First-principles data

PBEsol run on CdZnS2 (space group P3m1), (11-20) surface, 5.9 Å film finished: calculated smallest direct gap = 2.284 eV
PBEsol run on Cs2PbO3 (space group Cmc2_1) finished: lattice constant a = 11.32 Å, lattice constant b = 7.721 Å, lattice constant c = 6.088 Å; vs experimental value: a = 11.32, b = 7.84, c = 6.05 Å (on the paper's own axes)
PBEsol run on ordered Ta0.5Nb0.5N (space group P-6m2) finished: bulk modulus = 350 GPa
SevenNet-l3i5 (machine-learned potential) run on Mo3Re (space group P4/mmm) finished: bulk modulus = 297 GPa
PBE run on EuOs4Sb12 (space group Im-3), neutral Os vacancy (V_Os), calculated in a cell of 34 atoms finished: net spin moment of the cell = 13.02 μB, largest spin moment on one atom = 6.822 μB
PBE run on (010)-oriented HfNbC2 surface (space group Pmmn), 9.1 Å thin film finished: surface energy = 1.46 J/m2
HSE06@PBE run on (11-20)-oriented KLuF4 surface (space group R-3m), 5.8 Å thin film finished: ionization energy = 10.55 eV
PBEsol run on NbNi3 (space group Pmmn), Fe substituting for Nb, 1 in 8 finished: substitution energy = 1.49 eV
HSE06 run on Al2CO (space group P-6m2) finished: calculated widest gap near the Fermi level = 3.024 eV, calculated gap between filled and empty levels = 3.024 eV
r2SCAN run on (010)-oriented InAlGa2P4 surface (space group Cm), 9.9 Å thin film finished: electron affinity = 3.88 eV
optB86b-vdW run on (010)-oriented AlNbO4 surface (space group Cmmm), 9.9 Å thin film finished: calculated smallest direct gap = 1.440 eV
PBE run on (010)-oriented RuNi3N surface (space group C2/m), 8.9 Å thin film finished: mean distance to the nearest neighbour = 1.880 Å, distance between the film's outermost nuclei = 8.465 Å, shortest distance between two atoms = 1.770 Å
PBEsol run on Co3NiB2 (space group Cmmm) finished: density of states within about 0.4 eV of the Fermi level = 0.977 states/eV per atom, spin polarisation near the Fermi level = -42.70 %, largest spin moment on one atom = 0.996 μB
HSE06@PBE run on 1T-HfS2, two-dimensional crystal, 4-layer finished: electron affinity = 4.87 eV
r2SCAN+rVV10 run on SnBiSbTe4 (space group C2/m) finished: calculated widest gap near the Fermi level = 0.494 eV, calculated gap between filled and empty levels = 0.494 eV
PBEsol run on Zn3InGaO6 (space group R3m), neutral Zn vacancy (V_Zn) (site 2 of 3), calculated in a cell of 33 atoms (remark: doubtful: the moment doesn't fit the electron count, so bands are partly filled on this k-mesh) finished: calculated widest gap near the Fermi level = 1.242 eV, calculated gap between filled and empty levels = 0.000 eV; vs experimental value: Zn3InGaO6 (amorphous): optical gap 2.95 eV (298 K, nominal target composition, film Zn content differs, Tauc plot)